Computed values

1. orthorhombic ZrCrSb [No. 62], +1.6% uniaxial strain along [010]: SevenNet-l3i5 (machine-learned potential) energy difference ΔE with respect to the unstrained lattice 0.568 meV/atom, stress along the uniaxial loading direction (positive for tension) 0.603 GPa
2. tetragonal Pt5ZnSi [No. 123]: SG4 V/N 14.9 Å³ per atom
3. trigonal HfTiVTe6 [No. 156]: LDA net magnetic moment μ 0.13 μ_B/atom
4. wolframite nickel tungstate: WC net magnetic moment μ 0.33 μ_B/atom
5. hexagonal Y3IrCuNiAl3 [No. 189]: HSE06 (remark: doubtful: it includes the strain energy of another functional's geometry) enthalpy of formation -0.72 eV/atom
6. cubic TaFe3 [No. 221]: MS-B86bl net magnetic moment μ 0.71 μ_B/atom
7. tetragonal CaAgCl4 [No. 140]: SevenNet-l3i5 (machine-learned potential) bulk modulus 35 GPa
8. Ni2CdZn2Se5 [I-4m2]: PET-OMat-S (machine-learned potential) minimum optical phonon frequency ω_min at the Γ point (imaginary modes negative) 36.66 cm^-1
9. tetragonal Cs2ZnGeSe4 [No. 125]: SevenNet-0 (machine-learned potential) minimum optical phonon frequency ω_min at the Γ point (imaginary modes negative) 18.35 cm^-1
10. tetragonal RbKCdO2 [No. 107], +1.5% biaxial strain in the (001) plane: MACE-MPA-0+D3(BJ) (machine-learned potential) energy difference ΔE with respect to the unstrained lattice 1.425 meV/atom, half-trace of the in-plane stress tensor (compression negative) 0.627 GPa
11. In2Ga3AlAs6 [P1]: r2SCAN enthalpy of formation -0.44 eV/atom
12. zinc-blende aluminum antimonide: r2SCAN hole eff. mass (directional harmonic avg.) 0.200 m₀ [experimental value: hole mass = 0.4 m_e (mean value)]
13. orthorhombic LaPd [No. 62]: PET-OMat-S (machine-learned potential) enthalpy of formation -0.82 eV/atom [experimental value: LaPd (Cmcm): formation enthalpy = -150 kJ/mol (298 K, high temperature calorimetry)]
14. cubic As4GeS8 [No. 216]: PBEsol calculated lowest direct band-gap energy E_dir 1.377 eV
15. rhombohedral KAgCl3 [No. 167], started as R3c: vdW-DF-C09 enthalpy of formation -1.29 eV/atom
16. tetragonal Ni5GaP [No. 123]: r2SCAN enthalpy of formation -0.45 eV/atom
17. triclinic SrAg2SnS3Se [No. 1]: PET-OMat-S (machine-learned potential) (remark: without LO-TO splitting) highest optical phonon frequency at Γ 323 cm^-1
18. BaMg2LaCu [P4/mmm]: r2SCAN V/N 30.9 Å³ per atom
19. orthorhombic NbPdSi [No. 62]: r2SCAN+SOC average DOS within approximately ±0.4 eV of the Fermi level 0.528 states/eV per atom
20. orthorhombic Cu3SbTe4 [No. 42], I-42m order: PBEsol average DOS within approximately ±0.4 eV of the Fermi level 0.401 states/eV per atom
21. C15 LaNi2 [Fd-3m]: PBEsol+SOC average DOS within approximately ±0.2 eV of the Fermi level 0.600 states/eV per atom
22. orthorhombic Mo3RuIrPt [No. 38]: PET-OMat-S (machine-learned potential) (remark: without LO-TO splitting) highest optical phonon frequency at Γ 232 cm^-1
23. cubic tetracobalt nitride [No. 221]: PBEsol average DOS within approximately ±0.2 eV of the Fermi level 1.348 states/eV per atom, spin polarization around the Fermi energy -78.79 %, maximum local spin moment 1.899 Bohr magnetons [experimental value: Co4N (Pm-3m): ordered moment = 1.48 μB (film, for Co, 300 K, XMCD)]
24. InBPSb [P2221]: PBEsol (remark: doubtful) average DOS within approximately ±0.2 eV of the Fermi level 0.448 states/eV per atom
25. orthorhombic Cu4Cd2HfSnS8 [No. 38], +1.6% uniaxial strain along [100], other dimensions held: HSE06 calculated energy gap 1.63 eV
26. LiO2Br [Cmcm]: rev-vdW-DF2 V/N 14.8 Å³ per atom
27. monoclinic Y2CoIr2Ni [No. 12]: MACE-MPA-0 (machine-learned potential) (remark: without LO-TO splitting) highest optical phonon frequency at Γ 231 cm^-1
28. monoclinic sodium antimonite [No. 15]: MACE-MPA-0 (machine-learned potential) shear modulus (VRH average) 19.00 GPa, aggregate Young's modulus Y (VRH) 48.65 GPa, ν (Hill average) 0.280, longitudinal sound velocity vl (polycrystalline) 3.692 km s⁻¹, polycrystalline shear wave velocity 2.040 km s⁻¹, Debye characteristic temperature from elastic data 268.2 K
29. monoclinic Mg2TeO5 [No. 15]: r2SCAN calculated energy gap 3.25 eV
30. orthorhombic SrLi2Pd [No. 63], on the lattice of SrMg2Pd: r2SCAN average DOS within approximately ±0.2 eV of the Fermi level 0.365 states/eV per atom
31. orthorhombic Mn5Ga [No. 65]: PBEsol first-shell Ga bond distance (max.) 2.950 Å
32. monoclinic Nb10Mo [No. 12], at 2 GPa: r2SCAN V/N 17.6 Å³ per atom